Calculated properties

We ran HSE06 on TiPdZnAl [F-43m] and found that its elastic stiffness coefficient c44 is 82.46 GPa and its Poisson's ratio (Hill) is 0.367. We ran HSE06 on Cs2HgSe [Fm-3m] and found that its calculated VBM–CBM gap is 2.40 eV. When CsKScBiTe4 [P2/m] is calculated with PBEsol, the static dielectric constant ε_0 is 20.9. We ran PBEsol on Cu2Ni3Sn2 [R-3m] (with the lattice vectors of Au2Ni3Sn2) and found that its electron-phonon resistivity at 300 K is 19.8 μΩ-cm. When Mg2Zn3CdO6 [P1] is calculated with r2SCAN, the electron effective mass is 0.25 m0. When AgCuSb2S4 [I-42m] is calculated with LDA, the N(E) within ~0.2 eV of E_F is 0.268 states/eV per atom. When Sn3S3Se2Te [R3] is calculated with r2SCAN+D3(BJ)-ATM+SOC, the hole eff. mass (directional harmonic avg.) is 0.468 m0. When Ba2Rh2Zn [R-3m] (-2.4% (0001) biaxial strain, out-of-plane dimension fixed) is calculated with r2SCAN+SOC (remark: doubtful), the N(E) within ~0.2 eV of E_F is 0.701 states/eV per atom. We ran r2SCAN on LaIrGaN [P4/nmm] and found that its atomic volume is 17.5 Å3/atom. When Pd2P4SO11 [P2] is calculated with r2SCAN (remark: doubtful: the cell and its end members may not have kept one structure), the excess enthalpy over a mechanical mixture of Pmna PdP2O6 and Pmna PdP2S6 is 53.6 meV/atom. We ran HSE06+BSE on Ba2Ca4HfO8 [I4/mmm] and found that its n(589 nm) with excitonic effects is 1.991. When Ir3Si [I4/mcm] is calculated with PET-MAD-S 1.6 (machine-learned potential), the atomic volume is 13.7 Å3/atom. We ran SevenNet-l3i5 (machine-learned potential) on SrCdZnSi2 [I-4m2] (remark: without LO-TO splitting) and found that its highest phonon wavenumber at q = 0 (without LO–TO splitting) is 393 1/cm. When LaCuPdAu [Pmmm] is calculated with TPSS, the N(E) within ~0.2 eV of E_F is 0.643 states/eV per atom and the average v_F is 3.980 10⁵ m/s. When ScMg3 [P6_3/mmc] is calculated with HSE06, the formation energy from the elements is -0.03 eV per atom. When ordered Cd1.5Hg0.5BeTe3 [P3m1] is calculated with evGW0@PBEsol, the calculated smallest valence-to-conduction band gap at the same k-point is 1.226 eV. We ran vdW-DF on Cs2PoI6 [I4/m] and found that its calculated smallest valence-to-conduction band gap at the same k-point is 1.613 eV. When sodium ozonide [P2_1] is calculated with MS1 (remark: doubtful: it includes the strain energy of another functional's geometry), the formation energy from the elements is -0.54 eV per atom. We ran PBEsol on Ca3Ga2O6 [I4/mmm] (at 9 GPa) and found that its static dielectric constant ε_0 is 31.3. We ran HSE03 on Ir2CdAl [P4/mmm] and found that its bulk modulus B is 203 GPa. We ran HSE06 on MnIn [P6/mmm] (+2% uniaxial strain along [11-20], other dimensions held) and found that its calculated VBM–CBM gap is 0.00 eV. We ran HSE06 on NbVMo4 [Cmmm] and found that its calculated VBM–CBM gap is 0.00 eV. We ran r2SCAN on MgHfSb [P4/nmm] and found that its formation energy from the elements is -0.52 eV per atom. When ordered Ga0.5Al0.5P0.75As0.25 [P3m1] is calculated with LDA, the atomic volume is 20.5 Å3/atom. We ran HISS on KGaTe2 [I4/mcm] and found that its calculated smallest valence-to-conduction band gap at the same k-point is 2.029 eV and its hole eff. mass (directional harmonic avg.) is 0.561 m0. When Mg2Zn2S3Te [R3m] (+0.75% biaxial strain in the (0001) plane) is calculated with r2SCAN, the atomic volume is 23.7 Å3/atom. When In3SbP2As2 [Amm2] is calculated with AM05, the N(E) within ~0.2 eV of E_F is 0.247 states/eV per atom. When MgZrCo [Cmcm] (under 3 GPa) is calculated with r2SCAN, the atomic volume is 17.7 Å3/atom. We ran HSE06 on RbPS3 [Immm] and found that its calculated smallest valence-to-conduction band gap at the same k-point is 2.749 eV. When Au3VTe4 [P-43m] is calculated with LDA (remark: doubtful), the electron effective mass is 1.24 m0. When hydrogen bromide phase III (under 1 GPa) is calculated with HSE06+D3, the atomic volume is 21.3 Å3/atom. When HBr (Cmc21) at ambient pressure is measured, the volume is 23.36 Å³/atom (diffraction). When TiPt2Se6 [P-3m1] is calculated with MS-B86bl, the N(E) within ~0.2 eV of E_F is 0.187 states/eV per atom.